Calculated properties

* delta-NaAsSe2, at the r2SCAN+rVV10 geometry: G0W0@r²SCAN calculated smallest direct gap 2.02 eV; vs measured: NaAsSe2 (gamma, monoclinic Pc): band gap 1.87 eV (powder, 300 K, diffuse reflectance)
* Na2In2GeS6 [Cc, #9], at the r2SCAN+rVV10 geometry: HSE06 with spin-orbit coupling calculated smallest direct gap 3.38 eV; vs measured: band gap 3.17 eV (powder, 298 K, UV-vis diffuse reflectance)
* triuranium silicide [I4/mcm, #140]: revPBE heat of formation -0.25 eV/atom; vs measured: formation enthalpy -0.239 eV/atom (298 K)
* alpha-niobium dioxide: DFT-PBEsol average volume per atom 11.6 Å³/atom; vs measured: volume 11.72 Å³/atom (diffraction)
* KEuSiS4 [P21, #4]: LAK lattice constant a 6.626 angstrom, lattice parameter b 6.774 angstrom, c-axis lattice parameter 8.474 angstrom, unit-cell angle β 107.23 °
* TlSe-type thallium indium diselenide: DFT-PBEsol bulk modulus K 30 GPa
* BiVO2(SeO3)2 [P21/c, #14]: MS2 lattice constant a 6.847 angstrom, lattice parameter b 7.122 angstrom, c-axis lattice parameter 27.297 angstrom, unit-cell angle β 90.21 °
* RuGa2 [Fddd, #70]: DFT-PBEsol average volume per atom 13.9 Å³/atom
* Ba6Al4(B6O13)(B6O14)(BO3)2 [P-1, #2]: r²SCAN+D4 calculated smallest direct gap 5.20 eV
* B2 NiGa [Pm-3m, #221]: DFT-r2SCAN lattice constant a 2.883 angstrom; vs measured: a = 2.88 Å (CsCl type)
* braunite Mn7SiO12: rVV10 lattice constant a 9.541 angstrom, c-axis lattice parameter 18.787 angstrom; vs measured: a = 9.427, c = 18.695 Å (diffraction)
* chalcopyrite silver gallium sulfide: r²SCAN+rVV10 lattice constant a 5.736 angstrom, c-axis lattice parameter 10.312 angstrom; vs measured: a = 5.755, c = 10.28 Å (chalcopyrite, 298 K)
* rock-salt YN [Fm-3m]: DFT-r2SCAN calculated smallest direct gap 1.00 eV; vs measured: smallest direct gap 1.45 eV (powder, optical absorption edge)
* monoclinic chromium(III) chloride: r²SCAN-L magnetic moment 0.75 μ_B/atom; vs measured: CrCl3 (rhombohedral low-temperature phase, R-3): saturation moment per atom 0.75 μB (in a saturating field, 2 K, magnetization)
* corundum-type vanadium sesquioxide [R-3c, #167]: DFT-r2SCAN orientation-averaged shear modulus G 90.9 GPa, E (polycrystalline average) 237 GPa, isotropic Poisson's ratio 0.301, second-order elastic constant C11 301 GPa, second-order elastic constant C12 116 GPa, second-order elastic constant C13 153 GPa; vs measured: shear modulus 80.18 GPa (α-Al2O3 type (trigonal), single crystal, 273 K, Hill average, ultrasonic pulse), Poisson's ratio 0.294 (α-Al2O3 type (trigonal), single crystal, 298 K, Hill average, ultrasonic pulse), C11 216 GPa (trigonal, single crystal, 293 K, ultrasonic), C12 71 GPa (trigonal, single crystal, 293 K, ultrasonic), C13 148 GPa (trigonal, single crystal, 293 K, ultrasonic)
* AlO(OH) [Pmn21]: optB86b-vdW lattice constant a 2.850 angstrom, lattice parameter b 4.234 angstrom, c-axis lattice parameter 4.738 angstrom; vs measured: a = 2.832, b = 4.224, c = 4.713 Å (diffraction, on the paper's own axes)